Calculated properties

Na2CsNbO4 [I-42m]; DFT (r2SCAN); ΔH_f -2.37 eV per atom
bismuth orthoniobate [I41/a, No. 88]; DFT-PBEsol; static k value 38.8; vs experimental value: BiNbO4 (phase not stated): static permittivity 43 (ceramic, at 4.3 GHz)
calcium titanium platinum oxide Ca2TiPtO6 [I4/m, No. 87]; MACE-MPA-0 (machine-learned potential); maximum zone-centre vibrational frequency of the computational cell 761.2 cm⁻¹
caesium metaphosphate [Immm, No. 71]; MACE-MPA-0+D3(BJ) (machine-learned potential); ΔH_f -2.38 eV per atom; vs experimental value: CsPO3 (P21/c): formation enthalpy -1241 kJ/mol (298.15 K, National Bureau of Standards evaluation)